Simulation summary

rhombohedral ScV₂MoC₃H (space group R3m, no. 160); r2SCAN meta-GGA; calculated band gap: 0.0 eV
aragonite CaCO₃, (112) slab; r2SCAN meta-GGA; surface energy: 0.6 J/m²; vs lab value: CaCO3 (R-3c): surface energy = 0.23 J/m² (experimental)
orthorhombic NiTeO₃ (space group Pnma, no. 62); r²SCAN+U; largest atomic moment: 1.70 μB; magnetisation: 0.00 T; lead of parallel spins over the best other order: -24 meV per magnetic atom; vs lab value: ordered moment = 1.88 μB (for Ni, along b, 2.5 K, neutron powder diffraction)
scheelite-type RbTcO4 (space group I41/a), temperature: 900, bands: hse06, carriers: electrons, doping: 19; r²SCAN's bands fitted to HSE06's (with spin-orbit coupling); band gap of the bands used, in HSE06 with spin-orbit coupling: 4.93 eV